{"compound": "RbLuSe2", "space_group": "R-3m", "system": "on the lattice of RbLuS2", "method": "PBEsol", "mean nearest-neighbour (NN) spacing [angstrom]": 2.854, "⟨d⟩ from the Se site to its 3 NNs [angstrom]": 2.741}
{"compound": "B1 scandium arsenide", "system": "(001)-plane biaxial strain: +2.4%, cell clamped out of plane", "method": "PBEsol", "remark": "without LO-TO splitting", "highest phonon wavenumber at q = 0 (without LO–TO splitting) [cm-1]": 248}
{"compound": "Mg4H3F5", "space_group": "Imm2", "method": "PBE", "volume per atom [Å³ per atom]": 11}
{"compound": "ordered Mg₀.₅Zn₀.₅Te", "space_group": "P6₃mc", "method": "PBE", "electron band mass [mₑ]": 0.11}
{"compound": "aluminum (Al)", "system": "under 10 GPa pressure", "method": "r2SCAN", "density of states within about 0.2 eV of the Fermi energy [states/eV per atom]": 0.320, "average Fermi velocity [10⁵ m/s]": 15.61, "direction-averaged Drude plasma frequency [eV]": 12.42, "(ρλ)_avg over directions [10⁻¹⁶ Ω m²]": 5.462, "experimental value": "Al (Fm-3m) at ambient pressure: plasma energy = 15.3 eV (Drude fit to optical data), product of resistivity and mean free path = 7.6 10⁻¹⁶ Ω m² (single crystal, by Fuchs' model, residual resistivity against thickness)"}
{"compound": "hexagonal rhenium diboride", "method": "r2SCAN", "softest optical mode frequency at q = 0 (negative if unstable) [cm-1]": 153.1}
{"compound": "C", "space_group": "Fd-3m", "method": "PET-OMAD-S+D3(BJ) (machine-learned potential)", "volume per atom [Å³ per atom]": 6, "experimental value": "volume = 5.67 Å³/atom (303 K, diffraction)"}
{"compound": "fluorite calcium fluoride", "method": "PBEsol", "remark": "without LO-TO splitting", "highest phonon wavenumber at q = 0 (without LO–TO splitting) [cm-1]": 319, "experimental value": "highest zone-centre phonon = 323 cm⁻¹ (fluorite, single crystal, 300 K, Raman spectroscopy)"}
{"compound": "CaCdC₂O₆", "space_group": "R3̄", "method": "LDA", "volume per atom [Å³ per atom]": 11}
{"compound": "LaAu2B2", "space_group": "I4/mmm", "system": "on the lattice of LaCo2B2", "method": "PBEsol", "density of states within about 0.2 eV of the Fermi energy [states/eV per atom]": 0.408, "direction-averaged Drude plasma frequency [eV]": 5.159, "free-carrier plasma energy in the ab plane [eV]": 4.684, "ħω_p,c [eV]": 5.995, "(ρλ)_avg over directions [10⁻¹⁶ Ω m²]": 11.38, "ρ_0λ within the basal plane [10⁻¹⁶ Ω m²]": 12.88}
{"compound": "KSnP", "space_group": "P6₃/mmc", "method": "PBEsol", "density of states within about 0.2 eV of the Fermi energy [states/eV per atom]": 0.544}
{"compound": "matlockite-type CaFCl", "system": "under 2 GPa pressure", "method": "PET-OMAD-S+D3(BJ) (machine-learned potential)", "volume per atom [Å³ per atom]": 16, "experimental value": "CaFCl (P4/nmm) at ambient pressure: volume = 17.23 Å³/atom (diffraction)"}